{"formula": "AgCuAl2Se4", "sg": "Amm2", "xc": "DFT-HSE06", "volume [Å³ per atom]": 23}
{"formula": "SrIn5", "sg": "P6/mmm", "xc": "PET-MAD-S 1.6 (machine-learned potential)", "volume [Å³ per atom]": 27}
{"formula": "Sc2Ag3", "sg": "I4/mmm", "xc": "HISS", "volume [Å³ per atom]": 19}
{"formula": "Fe10CoPd", "sg": "C2/m", "xc": "r²SCAN+rVV10", "volume [Å³ per atom]": 12}
{"formula": "InAl2Sb3", "sg": "Cc", "xc": "DFT-PBEsol", "volume [Å³ per atom]": 31}
{"formula": "Lu3In5", "sg": "Cmmm", "xc": "DFT-PBEsol", "volume [Å³ per atom]": 24}
{"formula": "Li2MgZrSe2S2", "sg": "P2/m", "xc": "DFT-r2SCAN", "volume [Å³ per atom]": 19}
{"formula": "IrSn4", "sg": "P4/nbm", "xc": "PET-OMAD-S (machine-learned potential)", "volume [Å³ per atom]": 23, "lab value": "IrSn4 (I41/acd): volume = 22.66 Å³/atom (diffraction)"}
{"formula": "BeAs2", "sg": "P21/c", "xc": "DFT-PBEsol", "volume [Å³ per atom]": 19}
{"formula": "ordered AmAs0.5P0.5", "sg": "P4/mmm", "xc": "rVV10", "volume [Å³ per atom]": 25}
{"formula": "ordered Cd0.6Zn0.4Se", "sg": "Cm", "xc": "DFT-PBEsol", "volume [Å³ per atom]": 26}
{"formula": "KSn2Se2S2", "sg": "P1", "xc": "PET-MAD-S 1.6 (machine-learned potential)", "volume [Å³ per atom]": 32}
{"formula": "Cs3K2AuBi2", "sg": "C2/m", "xc": "PET-MAD-S 1.6 (machine-learned potential)", "volume [Å³ per atom]": 43}
{"formula": "MgCdZnSe3", "sg": "P3m1", "xc": "DFT-HSE06", "volume [Å³ per atom]": 26}
{"formula": "CeIrGa3", "sg": "Fmm2", "xc": "PET-OMat-S (machine-learned potential)", "volume [Å³ per atom]": 20}
{"formula": "ordered ZnS0.4Te0.6", "sg": "I-4m2", "xc": "DFT-r2SCAN", "volume [Å³ per atom]": 25}
{"formula": "UO3", "sg": "P212121", "xc": "PBEsol+U", "volume [Å³ per atom]": 14, "lab value": "UO3 (Pm-3m): volume = 18.06 Å³/atom (diffraction)"}
{"formula": "Cs2ThI2Br4", "sg": "I4/mmm", "xc": "DFT-r2SCAN", "volume [Å³ per atom]": 44}
{"formula": "WSeS", "sg": "C2/m", "xc": "r²SCAN+D3(BJ)", "volume [Å³ per atom]": 19}
{"formula": "TaB2", "sg": "I41/amd", "xc": "PET-MAD-S 1.6 (machine-learned potential)", "volume [Å³ per atom]": 9, "lab value": "TaB2 (P6/mmm): volume = 8.98 Å³/atom (diffraction)"}
{"formula": "WB2", "sg": "R-3m", "xc": "DFT-PBEsol", "volume [Å³ per atom]": 9, "lab value": "WB2 (P6/mmm): volume = 8.03 Å³/atom (diffraction)"}
{"formula": "SrPdAuAsBi", "sg": "P4/nmm", "xc": "DFT-r2SCAN", "volume [Å³ per atom]": 24}
{"formula": "MgSc2Se4 spinel", "xc": "PET-MAD-S 1.6 (machine-learned potential)", "volume [Å³ per atom]": 25}
{"formula": "HfZrMn2Rh2Ge2", "sg": "P-4m2", "xc": "DFT-r2SCAN", "volume [Å³ per atom]": 15}
{"formula": "CsTl2NbTe4", "sg": "I-42m", "xc": "DFT-PBEsol", "volume [Å³ per atom]": 38}
{"formula": "SrZn2", "sg": "P63/mmc", "xc": "DFT-PBEsol", "volume [Å³ per atom]": 21, "lab value": "SrZn2 (Imma): volume = 24.28 Å³/atom (diffraction)"}
{"formula": "Au4InGa2", "sg": "R-3m", "xc": "DFT-r2SCAN", "volume [Å³ per atom]": 20}
{"formula": "ThCd2", "sg": "P6/mmm", "xc": "PET-OMat-S (machine-learned potential)", "volume [Å³ per atom]": 26}
{"formula": "Ta4Al2CN", "sg": "P-3m1", "xc": "SevenNet-0 (machine-learned potential)", "volume [Å³ per atom]": 14}
{"formula": "Y2Zn6Ge3", "sg": "P-62m", "xc": "DFT-r2SCAN", "volume [Å³ per atom]": 18}
{"formula": "TaNb2W8", "sg": "C2/m", "xc": "r²SCAN+rVV10", "volume [Å³ per atom]": 16}
{"formula": "InGa2AsSb2", "sg": "Imm2", "xc": "DFT-PBEsol", "volume [Å³ per atom]": 28}